We ran MACE-MPA-0 (machine-learned potential) on CuPtO3 (Cmmm) and found that its bulk modulus K is 141 GPa.
When CaAlBr<sub>6</sub> (Fm-3m, No. 225) is calculated with DFT-LDA, the average volume per atom is 35 Å3/atom.
When Ba<sub>4</sub>Hf<sub>3</sub>O<sub>10</sub> (I4/mmm, No. 139) (uniaxial strain ε = -1% along [001]) is calculated with HSE06 hybrid DFT, the lattice parameter a is 4.165 Å, the lattice parameter c is 29.73 Å, the density ρ is 8.014 g/cm3, the average nearest-neighbor distance is 2.232 Å, the d<sub>min</sub>(O–first shell) is 2.051 Å and the distance from oxygen to the furthest atom in its first coordination sphere is 2.088 Å.
We ran vdW-DF-cx on Pd<sub>2</sub>Ag (I4/mmm, No. 139) and found that its average volume per atom is 15 Å3/atom.
We ran HSE06 hybrid DFT on In<sub>3</sub>Al<sub>2</sub>N<sub>3</sub>Sb<sub>2</sub> (Imm2, No. 44) and found that its calculated bandgap energy is 0.0 eV.
We ran r2SCAN meta-GGA on NaC<sub>9</sub>H<sub>7</sub>O<sub>7</sub> (P-1, No. 2) (uniaxially strained by -1.5% along [001], zero transverse strain) (remark: without LO-TO splitting) and found that its ω<sub>max</sub>(Γ) is 3602 cm-1.
We ran HSE06 hybrid DFT on MoRu<sub>3</sub> (Pmm2, No. 25) and found that its DOS within ~0.2 eV of E<sub>F</sub> is 0.635 states/eV per atom and its mean carrier speed at the Fermi energy is 6.347 10⁵ m/s.
When H5AsCl2 (Imm2) is calculated with PBEsol+D3, the calculated bandgap energy is 5.4 eV.
When Pb<sub>4</sub>SnS<sub>3</sub>Se<sub>2</sub> (I4/mmm, No. 139) (under an applied pressure of 4 GPa) is calculated with r2SCAN meta-GGA (remark: doubtful: the gap is so narrow that the bands may be crossed or inverted), the calculated lowest direct bandgap is 0.119 eV.
We ran HSE06 hybrid DFT on Pb<sub>2</sub>ScBiO<sub>6</sub> (R-3, No. 148) (uniaxial strain ε = +1.5% along [0001]) and found that its calculated lowest direct bandgap is 2.779 eV, its hole effective mass m<sub>h</sub>* harmonically averaged over directions is 1.202 m0, its energy difference ΔE with respect to the unstrained lattice is 1.248 meV/atom and its uniaxial stress (tension positive) is 2.214 GPa.
We ran TASK on Zn$_{2}$CsI$_{5}$ (C2) and found that its calculated lowest direct bandgap is 4.854 eV.
When Ni<sub>5</sub>In<sub>2</sub> (Cccm, No. 66) (under biaxial strain of -3% in the (001) plane) is calculated with r2SCAN meta-GGA, the lattice parameter a is 6.089 Å, the cell length b is 10.85 Å, the lattice parameter c is 5.487 Å, the density ρ is 9.588 g/cm3, the average nearest-neighbor distance is 2.438 Å and the d<sub>min</sub>(In–first shell) is 2.560 Å.
When Al<sub>5</sub>BN<sub>5</sub>P (Cm, No. 8) (lattice fixed to that of Ga<sub>5</sub>BN<sub>5</sub>P) is calculated with HSE06 hybrid DFT, the calculated lowest direct bandgap is 1.471 eV.
We ran DFT (PBEsol) on Ga<sub>3</sub>AlAs<sub>3</sub>Sb (R3m, No. 160) (under biaxial strain of +1.2% in the (0001) plane) and found that its average volume per atom is 25 Å3/atom.
We ran MACE-MPA-0 (machine-learned potential) on BaAu<sub>2</sub>Si (P6<sub>3</sub>/mmc, No. 194) and found that its Hill shear modulus is 16.36 GPa, its Young's modulus (Voigt–Reuss–Hill average) is 44.32 GPa, its elastic modulus C<sub>11</sub> is 90.26 GPa, its elastic modulus C<sub>12</sub> is 54.44 GPa, its elastic modulus C<sub>13</sub> is 35.75 GPa and its elastic modulus C<sub>33</sub> is 53.15 GPa.
We ran DFT (PBEsol) on NbMoTi<sub>2</sub>O<sub>8</sub> (C222, No. 21) and found that its average volume per atom is 12 Å3/atom.
We ran WC on LiCaLuF<sub>6</sub> (P3, No. 143) and found that its m<sub>e</sub>* is 0.55 m0.
When 36H-SiC (under biaxial strain of -0.75% in the (0001) plane) is calculated with GFN1-xTB (tight binding), the calculated lowest direct bandgap is 2.927 eV. Experiment gives unstrained SiC (3C, F-43m) a smallest direct gap of 5.8 eV (X5v-X1c critical point transition, assigned with band calculation, reflectivity).
We ran HSE06 hybrid DFT on Fe<sub>5</sub>Co<sub>2</sub>Ni<sub>5</sub> (C2/m, No. 12) (+2.25% [010]/[001] shear strain) and found that its calculated bandgap energy is 0.0 eV.
We ran DFT (PBEsol) on Mo<sub>4</sub>Mn<sub>5</sub>CrNi<sub>2</sub> (C2/m, No. 12) and found that its average volume per atom is 12 Å3/atom.
We ran PET-OMAD-S (machine-learned potential) on LuPd3Au (P1) (P1 order with 44% unlike pairs) and found that its average volume per atom is 17 Å3/atom.
We ran DFT-LDA on Y<sub>2</sub>ZnSi (P4/mmm, No. 123) (lattice fixed to that of La<sub>2</sub>ZnSi) and found that its mean carrier speed at the Fermi energy is 3.540 10⁵ m/s.
When CoCu<sub>3</sub>Ni<sub>4</sub> (P4/mmm, No. 123) is calculated with r2SCAN meta-GGA, the DOS within ~0.2 eV of E<sub>F</sub> is 0.864 states/eV per atom, the electron spin polarization in an energy window around E<sub>F</sub> is -54.96 % and the largest atomic spin magnetic moment is 2.003 μ_B.
When Cr<sub>3</sub>Fe<sub>3</sub>Ge<sub>2</sub> (R32, No. 155) is calculated with PBEsol+SOC, the DOS within ~0.2 eV of E<sub>F</sub> is 1.188 states/eV per atom, the largest atomic spin magnetic moment is 0.959 μ_B and the maximum absolute local orbital moment is 0.023 μ_B.
When chalcopyrite LiGaSe<sub>2</sub> is calculated with HSE12, the calculated lowest direct bandgap is 3.507 eV. In the lab, it shows a band gap of 3.3 eV (powder, diffuse reflectance).
We ran MS-B86bl on Sc<sub>4</sub>PtAg<sub>3</sub> (P4/mmm, No. 123) and found that its enthalpy of formation is -0.6 eV/atom.
We ran TM on LiNi<sub>5</sub> (R32, No. 155) (spin-polarized, FM) and found that its calculated bandgap energy is 0.0 eV.
When MoMnAs (P-43m, No. 215) (uniaxial strain ε = +0.75% along [110]) is calculated with r2SCAN meta-GGA, the average volume per atom is 15 Å3/atom.
We ran r2SCANh on K<sub>2</sub>PdZn<sub>2</sub>Cl<sub>8</sub> (C2/m, No. 12) and found that its calculated lowest direct bandgap is 2.988 eV.
We ran HSE06 hybrid DFT on Nb2RuCu3 (P63/mmc) and found that its enthalpy of formation is 0.1 eV/atom.
When rock-salt TiC (Fm-3m) (+1% uniaxial strain along [110]) is calculated with r2SCAN meta-GGA, the DOS within ~0.2 eV of E<sub>F</sub> is 0.128 states/eV per atom, the energy difference ΔE with respect to the unstrained lattice is 1.308 meV/atom and the uniaxial stress (tension positive) is 4.385 GPa.
When KMn<sub>2</sub>Cl<sub>7</sub> (Cmmm, No. 65) is calculated with HSE06 hybrid DFT (remark: not the ground state), the largest atomic spin magnetic moment is 3.826 μ_B.